1. AgCuHgI4 [P222], +1% biaxial strain in the (001) plane: PET-MAD-S 1.6 (machine-learned potential) E_strain 0.485 meV/atom, mean in-plane stress σ_∥ (positive = tensile) 0.218 GPa
2. 24R-SiC, -1.5% biaxial strain in the (0001) plane: PET-MAD-S 1.6+D3(BJ) (machine-learned potential) mean atomic volume 10.0 Å³/atom; vs observed: unstrained SiC (24-layer polytype, R3m): volume = 10.37 Å³/atom (diffraction)
3. double perovskite Sr2IrCoO6 [I4/m, no. 87]: revTPSS mean density of states in a window of roughly ±0.2 eV centred on E_F 0.385 states/eV per atom, spin polarisation near the Fermi level -75.18 %, highest spin moment of any atom 2.793 μB
4. CoCuInSb [Pmn2_1, no. 31], -1.2% biaxial strain in the (001) plane: PBE mean density of states in a window of roughly ±0.2 eV centred on E_F 0.630 states/eV per atom, E_strain 2.588 meV/atom, mean in-plane stress σ_∥ (positive = tensile) -1.979 GPa
5. AuCu3-type YSn3, -3.6% uniaxial strain along [111], other dimensions held: optB88-vdW (remark: without LO-TO splitting) highest-frequency Γ mode without LO–TO splitting 151 cm-1
6. Zr2WSiO8 [R3m, no. 160]: PBEsol mean atomic volume 26.0 Å³/atom
7. Si5GeN8 [Cc, no. 9], +6.75% shear strain between [001] and [010]: PBEsol calculated lowest direct band-gap energy E_dir 4.057 eV
8. Cd3MgSe3Te [P3m1], +0.5% uniaxial strain along [11-20]: PBEsol conduction-band effective mass 0.08 m0
9. Ca2In2O5 [Ima2, no. 46]: SevenNet-l3i5 (machine-learned potential) heat of formation -2.13 eV atom⁻¹
10. Ba2FeI6 [Fm-3m, no. 225]: PBE magnetization M 0.44 μB/atom
11. FeCoPtNi [Pmmm, no. 47]: PBEsol lattice constant a 3.584 Å, lattice parameter b 3.606 Å, c-axis length 3.685 Å, calculated density 12.85 g/cm^3, mean nearest-neighbour (NN) spacing 2.542 Å, minimum first-shell coordination distance d_min of Co 2.542 Å
12. WV2ReS8 [P-6m2, no. 187], on the lattice of WMo2ReS8: PBE+D3(BJ) mean nearest-neighbour (NN) spacing 2.372 Å, ⟨d_NN⟩ (V site, 6-fold coordination) 2.345 Å
13. W3MoO12 [P4, no. 75], +0.75% biaxial strain in the (001) plane: MACE-MPA-0 (machine-learned potential) mean atomic volume 14.5 Å³/atom
14. LaB6 [Pm-3m, no. 221]: r2SCAN mean density of states in a window of roughly ±0.2 eV centred on E_F 0.123 states/eV per atom
15. Cd5Sn [R32], +2% biaxial strain in the (0001) plane, other dimensions held: PBEsol mean nearest-neighbour (NN) spacing 3.091 Å, minimum first-shell coordination distance d_min of Sn 3.118 Å, largest Sn–ligand distance in the first coordination shell 3.260 Å
16. cubic perovskite CsCdBr3: MS2 heat of formation -1.38 eV atom⁻¹; vs observed: CsCdBr3 (P63/mmc): formation enthalpy = -743 kJ/mol (powder, 298.1 K, solution calorimetry)
17. Ga4InP3As2 [Cm, no. 8]: PBEsol ⟨d_NN⟩ (In site, 4-fold coordination) 2.544 Å
18. Ag2PbSnSe4 [I-4, no. 82], +3.38% shear strain between [110] and [001]: PBE+D3(BJ) (remark: doubtful) hole eff. mass (directional harmonic avg.) 0.742 m0
19. Ga2Al2N3Sb [Pm], on the lattice of Ga2Al2N3As: rSCAN mean density of states in a window of roughly ±0.2 eV centred on E_F 0.150 states/eV per atom
20. Fe2Co3Pt [Cmmm, no. 65]: PBE mean density of states in a window of roughly ±0.2 eV centred on E_F 0.854 states/eV per atom, spin polarisation near the Fermi level -64.86 %, highest spin moment of any atom 2.805 μB
21. Mn5Fe5B4Si2 [Cm], -3% biaxial strain in the (001) plane, other dimensions held: PBEsol mean density of states in a window of roughly ±0.4 eV centred on E_F 0.959 states/eV per atom, spin polarisation near the Fermi level -5.82 %, highest spin moment of any atom 1.367 μB, mean in-plane stress σ_∥ (positive = tensile) -15.57 GPa
22. SnSiO4 [F-43m, no. 216]: GW (G0W0@PBE) calculated lowest direct band-gap energy E_dir 5.693 eV
23. Al [Fm-3m]: PBE K_0 80 GPa; vs observed: bulk modulus = 76 GPa (polycrystal, average value)
24. B20 CoSi [P2_13, no. 198], -2% biaxial strain in the (001) plane: r2SCAN E_strain 12.90 meV/atom, mean in-plane stress σ_∥ (positive = tensile) -9.922 GPa
25. MgGa2S2Se2 [C2, no. 5], +2.25% biaxial strain in the (001) plane: HSE06@PBE calculated lowest direct band-gap energy E_dir 3.130 eV
26. Ge5SeTe4 [I4/mmm]: revTPSS calculated band gap 0.23 eV
27. InGa3Se3S [P3m1], -1% biaxial strain in the (0001) plane: PBEsol calculated band gap 0.83 eV
28. YRh3C [Pm-3m], +3% uniaxial strain along [111], other dimensions held: PET-OMAD-S (machine-learned potential) (remark: without LO-TO splitting) highest-frequency Γ mode without LO–TO splitting 326 cm-1
29. alpha-PbO: LDA (remark: without LO-TO splitting) highest-frequency Γ mode without LO–TO splitting 444 cm-1
30. Ag4AsF [R-3m, no. 166]: PBE+D3 (remark: doubtful: it includes the strain energy of another functional's geometry) heat of formation -0.22 eV atom⁻¹
31. Si2GeO6 [C2, no. 5]: optB88-vdW calculated band gap 4.64 eV
32. Mg3Ir [P6_3/mmc, no. 194], +4.5% biaxial strain in the (0001) plane, other dimensions held: PBEsol mean nearest-neighbour (NN) spacing 2.693 Å, minimum first-shell coordination distance d_min of Mg 2.678 Å, largest Mg–ligand distance in the first coordination shell 3.087 Å